DFT results

As measured, TiSe2 (P-3m1) at ambient pressure has a volume of 21.80 Å³/atom (diffraction). Calculations on 1T-TiSe2 (at 1 gigapascals) with LDA yield a volume of 19.4 Å³ per atom.
With PET-MAD-S 1.6 (machine-learned potential), we obtain for Y3GeF5 (space group P-62m, hexagonal) a volume of 17.6 Å³ per atom.
With PET-OMat-S (machine-learned potential), we obtain for InGaAl2P4 (space group Cm, monoclinic) a volume of 22.2 Å³ per atom.
As measured, unstrained TiO2 (P42/mnm) has a volume of 10.41 Å³/atom (diffraction). With GFN1-xTB (tight binding), we obtain for TiO2(B) (space group C2/m) (+1.6% biaxial strain in the (001) plane) a volume of 10.8 Å³ per atom.